Formula, Space group, System, Method, Remark, Result, observed
Hf2ZrTiN2, Amm2, -, DFT-r2SCAN, -, formation energy per atom -1.4 eV atom⁻¹, -
zinc metasilicate ilmenite, -, -, LAK, -, formation energy per atom -2.4 eV atom⁻¹, ZnSiO3 (phase not stated): formation enthalpy = -294.6 kcal/mol (298 K)
tetragonal AgAl, I4₁/amd, on the lattice of AgIn, DFT-PBEsol, -, average nearest-neighbor distance 3.013 Å; average of the 12 shortest interatomic distances from the Al site 3.037 Å, -
tetragonal Au₂Zn, I4/mmm, -, DFT-r2SCAN, -, min. optical phonon freq. at Γ (imag. as negative) 60.33 1/cm, -
tetragonal ZrVC, I4̄2d, -, DFT-PBEsol, -, volume 14 Å³ per atom, -
trigonal Mg₂ZnBi₂, P3m1, -, DFT-HSE06, -, density of electronic states g(E) within roughly 0.2 eV on either side of the Fermi level 0.091 states/eV per atom, -
monoclinic HfZr₅Al₃N₃, Cm, on the lattice of HfZr5Ga3N3, r²SCAN+rVV10+SOC, -, density of electronic states g(E) within roughly 0.4 eV on either side of the Fermi level 0.361 states/eV per atom, -
rhombohedral CdZn₃Te₄, R3m, -, DFT-PBEsol, without LO-TO splitting, top zone-centre optical mode 193 1/cm, -
hexagonal Ni₆BSi₂, P6̄2m, -, DFT-r2SCAN, -, volume 10 Å³ per atom, volume = 10.38 Å³/atom (diffraction)
orthorhombic seleninyl fluoride, Pca2₁, -, HSE06+D3(BJ), -, calculated smallest direct gap 5.592 eV, -
orthorhombic NiCu₃, Cmmm, -, DFT-PBEsol, -, calculated electronic band gap 0.0 eV, "Cu0.75Ni0.25 (alloy, Fm-3m): band gap = 0 eV (metallic, no gap)"
tetragonal InAl₄Sb₅, I4̄m2, -, DFT-r2SCAN, -, directionally averaged hole effective mass (harmonic mean) 0.187 m₀, -